{"formula": "TiNbAl", "sg": "Imm2", "xc": "DFT (PBEsol)", "calculated electronic band gap [eV]": 0.00}
{"formula": "CaC₆", "sg": "R3̄m", "xc": "hybrid DFT (HSE06)", "calculated electronic band gap [eV]": 0.00, "lab value": "band gap = 0 eV (a metal, no gap)"}
{"formula": "MgScCu₂", "sg": "Fm3̄m", "case": "biaxial ε∥ = -2%, (111) plane", "xc": "SevenNet-l3i5 (machine-learned potential)", "remark": "without LO-TO splitting", "top zone-centre optical mode [1/cm]": 267}
{"formula": "ordered AlP₀.₄As₀.₄Sb₀.₂", "sg": "R3m", "xc": "hybrid DFT (HSE06)", "cell volume per atom [Å³ per atom]": 23.1}
{"formula": "Y₂GaSi₂", "sg": "P4/mbm", "xc": "HISS", "cell volume per atom [Å³ per atom]": 20.3}
{"formula": "Ca₃YLu₂Ni₆", "sg": "Cmmm", "case": "in the Ca₃YLu₂Rh₆ lattice", "xc": "PET-OMat-S (machine-learned potential)", "remark": "without LO-TO splitting", "top zone-centre optical mode [1/cm]": 200}
{"formula": "NbCo2", "sg": "Immm", "xc": "DFT (PBEsol)", "net spin moment [Bohr magnetons per atom]": 0.51}
{"formula": "Zn3HgS3Se", "sg": "Amm2", "xc": "MACE-MPA-0 (machine-learned potential)", "incompressibility [GPa]": 62}
{"formula": "rutile SnO₂", "case": "biaxial ε∥ = +0.75%, (100) plane", "xc": "vdW-DF-C09", "cell volume per atom [Å³ per atom]": 12.7, "lab value": "unstrained SnO2 (P42/mnm): volume = 11.97 Å³/atom (diffraction)"}
{"formula": "wurtzite ZnSe", "sg": "P6₃mc", "case": "biaxial ε∥ = -4.5%, (101̄0) plane", "xc": "DFT (PBEsol)", "lowest optical-branch frequency at the BZ center (negative for an imaginary mode) [1/cm]": 43.44, "direction-averaged optical dielectric constant": 7.263, "long-wavelength index of refraction (isotropic average)": 2.695, "lab value": "unstrained ZnSe (F-43m): electronic permittivity = 5.9, refractive index = 2.62 (average index, visible)"}
{"formula": "BeZnCd4S6", "sg": "Cm", "xc": "PET-OMAD-S+D3(BJ) (machine-learned potential)", "cell volume per atom [Å³ per atom]": 21.0}
{"formula": "ordered Hf₀.₅Ti₀.₅Ru", "sg": "Fm3̄m", "case": "biaxial ε∥ = +1.2%, (001) plane", "xc": "hybrid DFT (HSE06)", "DOS near EF (about ±0.2 eV) [states/eV per atom]": 0.165, "strain energy Es [meV atom⁻¹]": 6.666, "average in-plane stress (tensile positive) [GPa]": 5.706}
{"formula": "La₃YPd₄O₁₀", "sg": "Pm", "xc": "hybrid DFT (HSE06)", "calculated electronic band gap [eV]": 2.88}
{"formula": "CuAu₂In", "sg": "P4/mmm", "case": "in the PdAu₂In lattice", "xc": "DFT-LDA", "DOS near EF (about ±0.2 eV) [states/eV per atom]": 0.318, "mean carrier speed at the Fermi energy [10⁵ m/s]": 11.18}
{"formula": "HgMg2SSe2", "sg": "P3m1", "xc": "MS-B86bl", "E_f [eV per atom]": -0.95}
{"formula": "Hf₃Pt₂", "sg": "P3̄m1", "xc": "AM05", "E_f [eV per atom]": -0.64}
{"formula": "Hf₂ZrS₅Se", "sg": "Cm", "xc": "HSE06+D3(BJ)", "E_f [eV per atom]": -1.82}
{"formula": "ordered Hf₀.₅Ti₀.₅Al", "sg": "P4/mmm", "xc": "r2SCAN-L", "DOS near EF (about ±0.2 eV) [states/eV per atom]": 0.769, "mean carrier speed at the Fermi energy [10⁵ m/s]": 4.271}
{"formula": "rock-salt ZrN", "sg": "Fm3̄m", "case": "+1.6% biaxial strain in (110), no Poisson relaxation", "xc": "hybrid DFT (HSE06)", "DOS near EF (about ±0.2 eV) [states/eV per atom]": 0.294, "mean carrier speed at the Fermi energy [10⁵ m/s]": 11.42}
{"formula": "Cu2CdSiS2Te2", "sg": "Fmm2", "case": "at 2 GPa", "xc": "DFT (PBEsol)", "cell volume per atom [Å³ per atom]": 22.0}
{"formula": "Rb2SeF4Br2", "sg": "I4/mmm", "xc": "MS2", "remark": "doubtful", "hole effective mass mh* harmonically averaged over directions [m0]": 0.746}
{"formula": "HfSnO4", "sg": "Pmmm", "xc": "DFT (r2SCAN)", "E_f [eV per atom]": -2.89}
{"formula": "RhAu₂Zn₃", "sg": "P4/mmm", "case": "in the RhNi₂Zn₃ lattice", "xc": "HISS", "calculated electronic band gap [eV]": 0.00}
{"formula": "Ta6C5", "sg": "C2/m", "xc": "vdW-DF3-opt2", "DOS near EF (about ±0.4 eV) [states/eV per atom]": 0.322}
{"formula": "CsNdO₂", "sg": "R3̄m", "xc": "r2SCAN+SOC", "maximum atom-resolved spin moment [μ_B]": 2.715, "largest magnitude of the atomic orbital moment μL [μ_B]": 0.561}
{"formula": "Al₃PAs₂", "sg": "P6₃mc", "xc": "DFT-LDA", "remark": "doubtful: it includes the strain energy of another functional's geometry", "E_f [eV per atom]": -0.50}
{"formula": "Li₃H₃I₂ClBr₃", "sg": "Cm", "xc": "DFT (r2SCAN)", "E_f [eV per atom]": -1.01}
{"formula": "Cs₄TlCl₅", "sg": "I4", "case": "+2.4% axial strain in the [100] direction", "xc": "DFT (r2SCAN)", "lowest optical-branch frequency at the BZ center (negative for an imaginary mode) [1/cm]": 32.36, "direction-averaged optical dielectric constant": 2.543, "long-wavelength index of refraction (isotropic average)": 1.595}
{"formula": "HfTiLi", "sg": "P4/nmm", "xc": "hybrid DFT (HSE06)", "cell volume per atom [Å³ per atom]": 20.4}
{"formula": "RbAgSe", "sg": "P4/nmm", "case": "in the RbNaSe lattice", "xc": "DFT (PBEsol)", "calculated min. direct gap [eV]": 0.413}
{"formula": "CdMn2TiO6", "sg": "R3", "case": "on the lattice of CdMn2SnO6", "xc": "DFT (r2SCAN)", "calculated electronic band gap [eV]": 0.72}
{"formula": "Ru₂Pt", "sg": "I4/mmm", "xc": "DFT (PBEsol)", "cell volume per atom [Å³ per atom]": 13.9}